DFT results

MACE-MPA-0 (machine-learned potential) gives ScAlO3 (#11) a volume of 12.2 Å³ per atom. Measurements on ScAlO3 (Pnma) find a volume of 9.30 Å³/atom (293 K, diffraction). PBEsol gives CsRb3K2As2 (#156) a volume of 40.4 Å³ per atom. MACE-MPA-0 (machine-learned potential) predicts that ScTiNi4 (F-43m) has a volume of 13.1 Å³ per atom. PBEsol gives ordered In0.125Ga0.875P (#160) a volume of 20.7 Å³ per atom. PBEsol gives Ca2Mn2Rh2AsP3 (C2) (remark: doubtful: it relaxed to a cell whose proportions differ from the given one's by over 8%) a volume of 15.5 Å³ per atom. TM gives IrAl3 (#223) a volume of 14.3 Å³ per atom. PBEsol predicts that GaAl2P3 (#156) (uniaxially strained by +1% along [0001]) has a volume of 20.5 Å³ per atom. WC predicts that ordered Mg0.75Zn0.25Se (#166) has a volume of 20.4 Å³ per atom. PBEsol predicts that Hf2ZrTi3Nb3Pd3 (#35) has a volume of 17.2 Å³ per atom. BEEF-vdW predicts that Sr6AlFeO2 (#225) (uniaxially strained by -1.5% along [111]) (remark: doubtful) has a volume of 27.8 Å³ per atom. r2SCAN+D3(BJ)-ATM predicts that ordered AlAs0.8Sb0.2 (#44) has a volume of 23.8 Å³ per atom. LDA predicts that A15 Zr3Sn (Pm-3n) has a volume of 21.1 Å³ per atom. Experimentally, Zr3Sn (Pm-3n) has a volume of 22.31 Å³/atom (diffraction).